{"compound": "HfZrN2", "space_group": "R-3m", "method": "r2SCAN", "nearest-neighbour Hf–N distance [angstrom]": 2.24, "nearest-neighbour Zr–N distance [angstrom]": 2.31}
{"compound": "orthorhombic Ca3B2N4", "space_group": "Cmce, orthorhombic", "method": "r2SCAN", "cell volume per atom [Å³ per atom]": 14.4}
{"compound": "Cu2(OH)3Cl", "space_group": "P21/m", "method": "r2SCAN+U+rVV10", "Néel temperature TN [K]": 13, "mean-field transition temperature TMF [K]": 27, "Curie–Weiss θ [K]": -3.9, "total magnon bandwidth W_mag [meV]": 22, "spin-wave velocity along the fastest direction [km s⁻¹]": 2.0, "lowest spin-wave speed c_min [km s⁻¹]": 1.0, "experiment": "Néel temperature = 7.2 K"}
{"compound": "Sr2IrP", "space_group": "Amm2", "method": "r2SCAN+rVV10", "interband ε2 at 3 eV": 10, "interband ε2 at 5 eV": 5.2}